First-principles data

According to GW (G0W0@PBE), Mg4TiN4 (P-43m) (on the lattice of Mg4ZrN4) has a theoretical band-gap energy of 2.92 eV.

In experiments on unstrained GaSe (4-layer polytype, P63mc), a = 3.755, c = 31.99 Å (crystal structure determination). In experiments on unstrained GaSe (hexagonal, layered), the density is 5.03 g/cm³. According to PBE+D3(BJ), delta-GaSe (No. 186) (under biaxial strain of +4.5% in the (0001) plane) has a cell parameter a of 3.949 Å, a lattice constant c of 30.82 Å, a ρ_calc of 4.745 g/cm^3, an average nearest-neighbour interatomic distance of 2.495 Å, a minimum first-shell distance around Ga of 2.460 Å and a longest Ga bond length in the first coordination shell of 2.531 Å.

Measurements on unstrained GaN (phase not stated) find a band gap of 3.5 eV (300 K, direct, approximate). At the r2SCAN+SOC level, GaN (No. 225) (lattice fixed to that of AlN) shows a theoretical band-gap energy of 2.09 eV.

According to DFT-LDA, SnF2 (No. 225) (lattice fixed to that of PbF2) has an average nearest-neighbour interatomic distance of 2.517 Å and a Sn-site bond length averaged over the 8 nearest neighbours of 2.517 Å.

According to PET-OMat-S (machine-learned potential), Zn3Si2GeN6 (No. 157) (under uniaxial strain of +1.6% in the [11-20] direction) has a strain-induced change in total energy of 2.027 meV atom⁻¹ and a uniaxial stress (+ tensile, − compressive) of 3.642 GPa.

Experiment gives unstrained TiO2 (rutile, P42/mnm) a smallest direct gap of 3.2 eV. At the DFT (PBE) level, rutile TiO2 (under uniaxial strain of -1% in the [100] direction) shows a theoretical minimum direct energy gap of 1.861 eV.

At the r2SCAN meta-GGA level, delta-TiCu (P4/mmm) (+3.6% uniaxial strain along [100]) (remark: doubtful: the average over energy may be far from the value at the Fermi level itself, and can even change the other way) shows a density of states N(E) averaged over approximately E_F ± 0.2 eV of 1.013 states/eV per atom.

According to B3LYP, Pb2SnS3 (No. 164) (pressurized to 2 GPa) has a theoretical band-gap energy of 1.07 eV.

According to DFT-LDA, SnGe3SSe3 (No. 6) (pressurized to 2 GPa) has an effective mass of electrons of 0.19 m0.

According to rVV10, TaTi2Se6 (No. 12) has an E_f of -0.97 eV per atom.

According to AM05, ZnGa6SiN8 (No. 111) ([110], [001] shear strain component = +1.2%) has a theoretical band-gap energy of 1.82 eV.

At the DFT (PBEsol) level, BaSrTa2O6 (No. 38) (under uniaxial strain of +1.6% in the [100] direction) shows a strain-induced change in total energy of 2.532 meV atom⁻¹ and a uniaxial stress (+ tensile, − compressive) of 4.042 GPa.

At the rev-vdW-DF2 level, Ge3Cl8 (No. 14) shows a hole eff. mass (directional harmonic avg.) of 1.488 m0.

Experiment gives Si0.5Ge0.5 (alloy, amorphous) an optical gap of 1.45 eV (film, hydrogenated a-Si,Ge:H, about 50 at.% Ge, glow discharge, Tauc plot). According to GW (G0W0@PBE), zinc-blende SiGe (No. 216) has a theoretical band-gap energy of 1.00 eV.

According to RPBE+D3, GeSSe (No. 156) (under biaxial strain of -1.6% in the (0001) plane) has an average volume per atom of 21.6 Å³ per atom.

According to DFT (PBEsol), PbVCSn (No. 156) (pressurized to 12 GPa) has a density of states N(E) averaged over approximately E_F ± 0.2 eV of 0.772 states/eV per atom.

At the HSE06+D3(BJ) level, Al4TeSeS2 (No. 156) (under uniaxial strain of -1.5% in the [1-100] direction) shows a theoretical band-gap energy of 0.69 eV.

According to DFT (PBEsol), RuCo2MnNi4 (No. 115) has a theoretical band-gap energy of 0.00 eV.

At the RPBE+D3 level, sphalerite ZnSe (under biaxial strain of -1% in the (001) plane) shows a strain-induced change in total energy of 1.182 meV atom⁻¹ and a mean biaxial stress (tension positive) of -0.702 GPa.

At the HSE06@PBE level, SnSiO4 (C2) (-3% uniaxial strain along [001]) shows a theoretical band-gap energy of 4.66 eV.

Measurements on KBiS2 (R-3m) find an optical gap of 1.55 eV (at room temperature, by diffuse reflectance, on a powder). According to HSE06@PBE, beta-KBiS2 has a theoretical band-gap energy of 2.09 eV.

According to DFT (PBE), NiAs-type PtBi (P63/mmc) has a lowest ω_opt(Γ) (< 0 if imaginary) of 66.84 cm^-1.

At the GW (G0W0@PBE) level, TiSiC2 (No. 186) (lattice fixed to that of HfSiC2) shows a theoretical band-gap energy of 1.65 eV.

According to DFT-LDA, La2YLuO6 (No. 156) has a theoretical band-gap energy of 3.42 eV.

According to DFT (PBEsol), BaSrHfTiO6 (No. 47) has an effective mass of electrons of 0.61 m0.

According to SCAN, NbV (No. 221) has an average volume per atom of 15.5 Å³ per atom.

According to r2SCAN+D3(BJ), senarmontite (Sb2O3) (under biaxial strain of +0.5% in the (001) plane) has a strain-induced change in total energy of 0.017 meV atom⁻¹ and a mean biaxial stress (tension positive) of 0.265 GPa.

At the PET-OMAD-S (machine-learned potential) level, HfTi3N4 (No. 12) (under biaxial strain of -1% in the (100) plane) shows an average volume per atom of 9.8 Å³ per atom.

At the SevenNet-0 (machine-learned potential) level, GeZr2O6 (No. 21) shows a lowest ω_opt(Γ) (< 0 if imaginary) of 39.99 cm^-1.

Measurements on unstrained Cs2PtCl6 (Fm-3m) find an optical gap of 2.16 eV (powder). At the HSEsol level, Cs2PtCl6 (No. 225) (under uniaxial strain of +0.75% in the [001] direction) shows a theoretical minimum direct energy gap of 3.422 eV.

According to r2SCAN meta-GGA, MgCuO2 (No. 67) has a ρ_calc of 5.339 g/cm^3, an average nearest-neighbour interatomic distance of 2.014 Å, a cell parameter a of 6.006 Å, a unit-cell parameter b of 8.242 Å, a lattice constant c of 3.012 Å and a minimum Cu–neighbor distance d_min of 1.959 Å.

According to DFT (PBE), AgCo3 (Pm-3m) has an E_f of 0.35 eV per atom.